Calculated properties

Formula	Symmetry	System	expt.	Functional	Remark	Result
Zr2InCSb	P3m1, no. 156	-	-	DFT (r2SCAN)	-	net magnetic moment μ 0.00 μB per atom
NaLiMg2Sb2O8	I-4, no. 82	-	-	DFT (r2SCAN)	-	net magnetic moment μ 0.00 μB per atom
CsKSe2	Pmmn	-	-	r2SCAN+rVV10	-	mean atomic volume 41.0 Å3/atom
CaSnAs2	I-42d, no. 122	-	-	HSE06+D3	-	net magnetic moment μ 0.00 μB per atom
(0001)-oriented TmPt9Bi2 surface	P-3m1, no. 164	-	-	the study of adsorption in HSE06 (starting from r2SCAN's structures)	-	hybrid-DFT (HSE06) adsorption energy for *H -0.66 eV; hybrid-DFT (HSE06) adsorption energy for *S -1.30 eV; HSE06 adsorption energy of H relative to that of S 0.64 eV
HfZrCN	P4/mmm, no. 123	-	-	DFT (r2SCAN)	-	elastic shear modulus 195 GPa; E 467 GPa
LTT La2NiO4	-	element: O	-	r2SCAN+U	-	E_f(V_O) at the surface 5.09 eV
KZr2O2N	P-6m2	-	-	DFT (r2SCAN)	-	elastic shear modulus 87 GPa; E 218 GPa
Al2WO6	Pnma, no. 62	-	-	DFT (r2SCAN)	-	crystal density 6.22 g/cm³; energy relative to competing phases 11 meV atom⁻¹; cohesive energy 6.43 eV per atom
(010)-oriented gadolinium orthogallate surface	Pnma, no. 62	against: GaN	-	DFT (r2SCAN)	about 0.7 eV less on a face of like energy	VBM depth below vacuum (semi-local functional) 6.94 eV; χ (semilocal DFT) 2.30 eV
Cd2O(CO3)	Pnma, no. 62	-	-	DFT (r2SCAN)	-	elastic shear modulus 23 GPa; E 62 GPa
Zr4Ni7Si8	P-42m	-	-	DFT (PBEsol)	-	mean atomic volume 13.8 Å3/atom
TlBa4In3O10	Pma2	-	-	DFT (r2SCAN)	-	ΔEf -2.19 eV per atom
ZrTa2Be2C4	R-3m, no. 166	-	-	DFT (r2SCAN)	-	bulk modulus K 271 GPa
V5B6	I41/amd	-	-	DFT (r2SCAN)	-	DOS(EF) 0.34 per eV per atom
CsLa4Ni9ZnGe10	I-4m2, no. 119	-	-	DFT (r2SCAN)	-	mean atomic volume 18.9 Å3/atom
Sn5As6	P-3m1, no. 164	-	-	DFT (r2SCAN)	-	bulk modulus K 38 GPa
BN	F-43m	(110) surface	-	r2SCAN+D4	-	E_vac − E_VBM 6.92 eV
Nb4CoGa	P4/mcc	(210) surface, no spin	-	DFT (r2SCAN)	-	surface formation energy 2.63 J m-2
GdHfW3(N2)(N3)23	P1, no. 1	-	-	r2SCAN+rVV10	-	ΔEf 0.41 eV per atom
Sr3Sc2O5Te	P4/mmm	-	-	DFT (r2SCAN)	-	bulk modulus K 89 GPa
B2 RuAl	Pm-3m	-	formation enthalpy = -124.1 kJ/mol (powder, direct synthesis calorimetry)	DFT (r2SCAN)	-	ΔEf -0.71 eV per atom
SrTi3O7	Cm, no. 8	-	-	DFT (r2SCAN)	-	mean atomic volume 12.2 Å3/atom
PbBi2O4	P2, no. 3	-	-	optB86b-vdW	-	mean atomic volume 18.2 Å3/atom